Calculated properties

Bi2O3 (space group R32) was studied in r²SCAN, where its density equals 8.23 g/cm³. In the lab, Bi2O3 (α, P21/c) shows a density of 9.2 g/cm³ (directly measured density).
Mn3PtH (space group P-4m2) was studied in r²SCAN, where its energy of formation equals -0.37 eV per atom.
Within r²SCAN, CsTlWO4 (space group P-1) is found to have a net moment of 0.00 μB per atom.
SrTiGe3 (space group P6_3/mmc) was studied in r²SCAN, where its energy of formation equals -0.53 eV per atom.
ScRh2H3 (space group Imm2) was studied in r²SCAN, where its net moment equals 0.00 μB per atom.
HgAl2O4 (space group Fd-3m) was studied in r²SCAN, where its density-of-states mass of the electrons equals 0.26 mₑ, its electron mass in the lightest direction equals 0.27 mₑ, its electron mass in the heaviest direction equals 0.27 mₑ, its electrons' distance to the next band at their edge equals 3.00 eV, its density-of-states mass of the holes equals 5.45 mₑ and its hole mass in the lightest direction equals 1.16 mₑ.
BaIn2Pb2 (space group I4/mmm) was studied in r²SCAN, where its energy of formation equals -0.39 eV per atom.
LiAuSb (space group F-43m) was studied in r²SCAN, where its density equals 8.54 g/cm³, its energy above competing phases equals -90 meV/atom, its cohesive energy equals 3.02 eV/atom and its states at Fermi level equals 0.37 per eV per atom.
Sc2BiSb (space group R-3m) was studied in r²SCAN, where its share of sunlight that a flat surface absorbs equals 54 %, its plasmonic quality −ε1/ε2 at 250 nm equals 0.16, its reflectance at 250 nm equals 42 %, its transmittance of daylight through a film 10 nm thick equals 27 % and its contrast of the reflectance between polarisations at 250 nm equals 1 points.
Within HSE06, Na2Ba2UO2S4 (space group P-1) is found to have a calculated least direct gap of 2.63 eV.
Zr4N3H (space group Pm-3m) was studied in isotropic Eliashberg theory in PBEsol, where its superconducting temperature by isotropic Eliashberg theory equals 7.6 K.
Sr2SnB6S12 (space group Cc) was studied in at 0 K, r2SCAN, where its largest clamped Pockels coefficient r equals 13.33 pm/V, its clamped n³r in the best direction equals 93.3 pm/V and its largest clamped n³r over the permittivity along the field equals 13.08 pm/V.
Within r²SCAN, Lu2IrPd (space group P4/mmm) is found to have a density of 13.98 g/cm³, a cohesive energy of 5.96 eV/atom and a states at Fermi level of 0.511 per eV per atom.
HfCu2Be3 (space group P6/mmm) was studied in r²SCAN, where its energy of formation equals -0.24 eV per atom.
Within GGA-PBEsol, AcAl2Si2 (space group I4/mmm) is found to have a density of 5.61 g/cm³ and a states at Fermi level of 0.49 per eV per atom.
Within vdW-DF3-opt2, Cs2Ag2Cl (space group I4/mmm) (no spin) is found to have an energy of formation of -0.79 eV per atom.
Cs3BAs2 (space group C2/c) was studied in r2SCAN+rVV10, where its net moment equals 0.00 μB per atom.
Within r²SCAN, Ti2AlB2 (space group P6_3/mmc) is found to have a resistivity at 300 K of 15.3 μΩ cm.
Within r2SCAN+rVV10, Mg4ZnTe5 (space group I-4) is found to have a density of 4.12 g/cm³, an energy above competing phases of 10 meV/atom and a cohesive energy of 3.07 eV/atom.
Within r2SCAN+rVV10, CsAgCl2 (space group Cmcm) is found to have a volume of 29.0 Å³ per atom. When it is measured, the volume is 29.84 Å³/atom (diffraction).
Within r²SCAN, TiPtSi (space group Pnma) is found to have a density of 10.17 g/cm³, an energy above competing phases of -128 meV/atom, a cohesive energy of 6.08 eV/atom and a states at Fermi level of 0.14 per eV per atom.
BaInSbO (space group Pmn2_1) was studied in r²SCAN, where its holes' distance to the next band at their edge equals 0.62 eV, its electrons' least distance to the next band, among the states near their edge equals 0.07 eV, its holes' least distance to the next band, among the states near their edge equals 0.50 eV, its distance from the electrons' edge to the other spin's equals 0.00 eV, its distance from the holes' edge to the other spin's equals 0.00 eV and its mean mass of the heavier carrier equals 0.33 mₑ.
Within r²SCAN, Ba3Ga2N4 (space group Pnna) (remark: without LO-TO splitting) is found to have a top optical phonon of 611 cm⁻¹.
K3AcI6 (space group R-3) was studied in r2SCAN+rVV10, where its volume equals 50.5 Å³ per atom.